Computed values

When rock-salt InN (space group No. 225) is calculated with RPBE (remark: without LO-TO splitting), the highest phonon wavenumber at q = 0 (without LO–TO splitting) is 250 1/cm. When InN (F-43m) is measured, the highest zone-centre phonon is 457 cm⁻¹ (film, Raman scattering). We ran r²SCAN on cubic InS (space group No. 225) and found that its B0 is 66 GPa. When trigonal Ga3NPAs (space group No. 156) is calculated with GGA-PBE, the unit-cell edge length a is 3.743 Å, the lattice constant c is 9.233 Å, the density is 4.879 g/cm³ and the average nearest-neighbour interatomic distance is 2.207 Å. We ran AM05 on monoclinic Mg10GeBi (space group No. 5) ((001) in-plane biaxial strain of +1.6%) and found that its electronic density of states near the Fermi level (within about 0.4 eV) is 0.436 states/eV per atom and its average in-plane stress (σxx + σyy)/2 (tensile > 0) is 0.921 GPa. When Al (+2% (001) biaxial strain, out-of-plane dimension fixed) is calculated with MACE-MPA-0 (machine-learned potential), the strain-induced change in total energy is 7.119 meV/atom and the average in-plane stress (σxx + σyy)/2 (tensile > 0) is 3.327 GPa. When monoclinic HfZrCl4F4 (space group No. 3) is calculated with PBE+D3(BJ), the ε(0) is 5.3. When zinc-blende ZnS (space group F-43m) is calculated with DFT-LDA (remark: doubtful: it includes the strain energy of another functional's geometry), the formation energy per atom is -0.91 eV/atom. Measurements on it find a formation enthalpy of -49.2 kcal/mol (zinc blende, 298 K). When monoclinic MgCd2HgTe4 (space group No. 6) (uniaxial strain ∥ [010]: -0.75%) is calculated with SevenNet-0+D3(BJ) (machine-learned potential), the average volume per atom is 34.4 Å3/atom. When a 2D sheet of GeBiSbTe4 (uniaxial strain of +1% in the sheet plane, transverse to the shortest primitive vector) is calculated with GGA-PBEsol (remark: doubtful), the electron affinity is 5.03 eV. We ran GGA-PBE on hexagonal TiMoGe (space group No. 189) and found that its electronic density of states near the Fermi level (within about 0.2 eV) is 0.868 states/eV per atom. We ran GGA-PBEsol on monoclinic Al4SnO8 (space group No. 12) and found that its unit-cell edge length a is 11.67 Å, its lattice constant b is 3.008 Å, its lattice constant c is 9.379 Å, its density is 4.264 g/cm³, its average nearest-neighbour interatomic distance is 1.827 Å and its β angle of the conventional unit cell is 123.0 degrees. We ran GGA-PBE on monoclinic NiSnTa2O8 (space group No. 12) and found that its density is 6.532 g/cm³, its average nearest-neighbour interatomic distance is 1.888 Å, its unit-cell edge length a is 8.888 Å, its lattice constant b is 5.938 Å, its lattice constant c is 6.432 Å and its β angle of the conventional unit cell is 91.71 degrees. When YTaO4 (space group P-4m2) is calculated with PBE0@PBE, the calculated band gap Eg is 5.06 eV. Experiment gives YTaO4 (phase not stated) an optical gap of 5.2 eV (luminescence excitation spectrum). We ran GGA-PBE on YLuSi2O7 (space group C2) (+1.6% uniaxial strain along [001]) (remark: doubtful) and found that its direction-averaged hole mass mh (harmonic mean) is 2.748 m0. When trigonal InGa3Te2Se2 (space group No. 156) (+2% (0001) biaxial strain, out-of-plane dimension fixed) is calculated with PBE+D3(BJ), the average nearest-neighbour interatomic distance is 2.598 Å, the smallest first-neighbour distance of gallium is 2.459 Å and the d_max from Ga to its first coordination shell is 2.685 Å. When trigonal LiBTe2 (space group No. 156) is calculated with HSE, the calculated band gap Eg is 0.00 eV. We ran GGA-PBEsol on PtCo3Ge2Si2 (space group Pm) and found that its electronic density of states near the Fermi level (within about 0.2 eV) is 0.417 states/eV per atom. When trigonal GaAl2N3 (space group No. 156) ((0001) in-plane biaxial strain of +0.5%) is calculated with HSE06@PBE, the calculated smallest direct gap is 4.053 eV. In the lab, GaAl2N3 (alloy, P63mc) shows a band gap of 4.87 eV (film, optical transmittance and reflectance). When rhombohedral Hf2Zr2WC5 (space group No. 166) is calculated with GGA-PBEsol, the electronic density of states near the Fermi level (within about 0.2 eV) is 0.229 states/eV per atom. When a 2D sheet of GeSb2Se4 is calculated with vdW-DF2 (remark: doubtful), the electron work function is 6.23 eV. We ran GGA-PBE on monoclinic SnSi7C8 (space group No. 6) ((001) in-plane biaxial strain of -0.75%) and found that its electron effective mass m* is 0.35 m0. We ran GGA-PBEsol on monoclinic HfGeTi2O8 (space group No. 3) and found that its frequency of the lowest Γ-point optical mode (negative values denote imaginary frequencies) is 108.4 1/cm, its mean clamped-ion dielectric constant is 5.303 and its long-wavelength refractive index n∞ averaged over polarisation directions is 2.303. When YMnAl3 (space group Pnma) is calculated with GGA-PBE, the net spin moment is 0.38 Bohr magnetons per atom. We ran PET-OMAD-S (machine-learned potential) on TaNbP2 (space group Pm) and found that its Hill shear modulus is 54.58 GPa, its Hill Young's modulus EH is 147.4 GPa, its νH is 0.350, its longitudinal acoustic velocity (polycrystalline average) is 5.451 km/s, its vt (polycrystal) is 2.618 km/s and its elastic-constant Debye temperature TD is 337.5 K.